First-principles data

LuScSi2O7 (C2) by AM05 -> calculated band-gap energy 4.79 eV
HfTiO4 (P-4m2), under an applied pressure of 20 GPa by PBE0 -> calculated band-gap energy 4.72 eV [observed: HfTiO4 (orthorhombic, Pbcn): optical gap 3.42 eV (film, as deposited, indirect allowed transition, XPS Hf:Ti 0.48:0.52, optical absorption)]
Mg3ZnO4 (Pmmm) by HSE06@PBE -> calculated band-gap energy 4.65 eV
IrCu2 (I4/mmm), (110) biaxial strain, ε = -1% by DFT (PBE) -> calculated band-gap energy 0.00 eV
Cs4BiNbBr12 (R-3m), at the lattice parameters of Cs4BiNbI12 by HSE06@PBE -> calculated band-gap energy 2.05 eV
NaSbF6 (Fm-3m), +1.6% uniaxial strain along [110] by PBE0@PBE -> calculated band-gap energy 8.21 eV
CoNiCu (C2), (010) biaxial strain, ε = -3% by DFT (PBEsol) -> calculated band-gap energy 0.00 eV
W3Mo2Si10 (Fmmm), uniaxially strained by +3% along [100] by DFT (PBE) -> calculated band-gap energy 0.00 eV
BaSrSb4O12 (P2/m) by HSE06@PBE -> calculated band-gap energy 4.43 eV
CdSiO3 (R32) by HSE06@PBE -> calculated band-gap energy 3.20 eV [observed: CdSiO3 (P21/c): band gap 5.1 eV (powder, 10 K, synchrotron UV-VUV luminescence excitation edge)]
Ga4TeSe2S (P3m1) by HSEsol -> calculated band-gap energy 1.29 eV
W2As3 (C2/m), uniaxially strained by +1.6% along [100] by DFT (PBE) -> calculated band-gap energy 0.00 eV [observed: unstrained W2As3 (C2/m): band gap 0 eV (metallic, no gap)]
2H delafossite AgInO2, (0001) biaxial strain, ε = -1% by HSE06@PBE -> calculated band-gap energy 1.42 eV [observed: unstrained AgInO2 (α, delafossite, R-3m): band gap 1.92 eV]
Al2PSb (P-4m2), at the lattice parameters of Al2AsSb by HSE03 -> calculated band-gap energy 1.10 eV
elpasolite Rb2KGaF6 (Fm-3m) by hybrid DFT (HSE06) -> calculated band-gap energy 8.08 eV
Sn2Pb3SSe4 (Cm) by SCAN -> calculated band-gap energy 0.27 eV